| Crystal | Symmetry | System | measured | Functional | Remark | Result |
|---|---|---|---|---|---|---|
| PbCdSeTe | #160 | biaxially strained by -1.5% in the (0001) plane | - | RPBE | - | cell volume per atom 30.0 Å^3/atom |
| Au₄NBr | #215 | - | - | r2SCAN+rVV10 | - | cell volume per atom 22.4 Å^3/atom |
| LaYO₃ | #164 | biaxially strained by +3.6% in the (0001) plane | - | RPBE | - | cell volume per atom 16.0 Å^3/atom |
| InN | #216 | [111] axis strained uniaxially by -2% | InN (F-43m): highest zone-centre phonon = 457 cm⁻¹ (film, Raman scattering) | GGA-PBE | without LO-TO splitting | maximum zone-center phonon frequency (no LO-TO splitting) 447 cm^-1 |
| TiWGe₂Si₂ | #5 | - | - | RPBE | doubtful: it includes the strain energy of another functional's geometry | E_f -0.20 eV atom⁻¹ |
| FeIrNi₂ | #25 | P = 6 GPa | - | CHGNet 0.3.0 (machine-learned potential) | - | cell volume per atom 11.4 Å^3/atom |
| pyrolusite (MnO₂) | - | biaxially strained by -2.4% in the (001) plane | unstrained MnO2 (P42/mnm): volume = 9.24 Å³/atom (diffraction) | GGA-PBEsol | - | cell volume per atom 8.7 Å^3/atom |
| Cd₄HgS₅ | #8 | - | - | GGA-PBEsol | - | conduction-band effective mass 0.08 m_e |
| KMnH₃ | #221 | - | - | PBE0 | - | largest on-site spin moment 4.348 μ_B |
| Cd4ZnO5 | I4/mmm | - | - | DFT-LDA | - | cell volume per atom 12.2 Å^3/atom |
| TaSi₂C₃ | #8 | - | - | optB88-vdW | - | average DOS within approximately ±0.4 eV of the Fermi level 0.284 states/eV per atom |
| AuFeOS | #160 | biaxially strained by +1.2% in the (0001) plane | - | rev-vdW-DF2 | - | perpendicular strain ε⊥ along the (0001) normal -1.155 % |
| ZnTe | F-43m | at 1 GPa | ZnTe (F-43m) at ambient pressure: a = 6.1 Å (300 K); ZnTe (sphalerite, F-43m) at ambient pressure: density = 5.668 g/cm³ | GGA-PBE | - | lattice constant a 6.136 Å; ρ 5.549 g/cm³; avg. NN distance rNN 2.657 Å; shortest Zn–X distance (X in the first shell) 2.657 Å; largest Zn–ligand distance in the first coordination shell 2.657 Å; (V − V0)/V0 -2.157 % |
| RuCoNiSi₆ | #156 | P = 15 GPa | - | GGA-PBEsol | - | average DOS within approximately ±0.2 eV of the Fermi level 0.316 states/eV per atom |
| Nb₄VC₂N₃ | #187 | [112̄0] axis strained uniaxially by -1.5% | - | PET-MAD-S 1.6 (machine-learned potential) | - | cell volume per atom 10.6 Å^3/atom |
| MnFe₂PdNi₂ | #8 | - | - | GGA-PBEsol | - | shortest Pd–X distance (X in the first shell) 2.546 Å; largest Pd–ligand distance in the first coordination shell 2.607 Å |